Calculated properties

ZnCdSeS in No. 156 / HSE06@PBE / calculated energy band gap: 1.57 eV; vs experiment: Cd0.5Zn0.5S0.5Se0.5 (wurtzite, P63mc): band gap 2.45 eV (film, 300 K, optical transmission)
rutile HfO2 / r2SCAN / calculated energy band gap: 4.47 eV; vs experiment: HfO2 (phase not stated): band gap 5.93 eV
WTe2, two-dimensional crystal, two layers, turned 180°, Te over a hollow / HSE06 / calculated energy band gap: 1.61 eV
Sn2SeS3 in No. 5 / HSE06@PBE / calculated energy band gap: 2.63 eV
ZrHfH4 in No. 166 / PBEsol / calculated energy band gap: 0.00 eV
Sb2SeTe2, two-dimensional crystal, two layers, turned 180°, Te over Sb / PBE+D3(BJ) / calculated energy band gap: 0.38 eV
PdBrCl in No. 9, 1 + 1 superlattice / HSE06@PBE / calculated energy band gap: 1.96 eV
In3GaTeSeS2 in P3m1, 1 + 1 superlattice / HSE06@PBE / calculated energy band gap: 1.23 eV